Q: What does DFT (PBEsol) give for HfO₈TaZr₂ (space group #21)?
A: The atomic volume is 14 Å³ per atom.

Q: What does DFT (PBEsol) give for tetragonal C₂Sr (space group #139)?
A: The atomic volume is 18 Å³ per atom.
In experiments on it, the volume is 19.09 Å³/atom (diffraction).

Q: What does MACE-MPA-0 (machine-learned potential) give for CdPbSSe (space group #160) (uniaxially strained by +1% along [0001])?
A: The atomic volume is 25 Å³ per atom.

Task: estimate the MACE-MPA-0 (machine-learned potential) result for AlCu (space group #187).
Answer: atomic volume 13 Å³ per atom
As measured, AlCu (C2/m) has a volume of 14.03 Å³/atom (diffraction).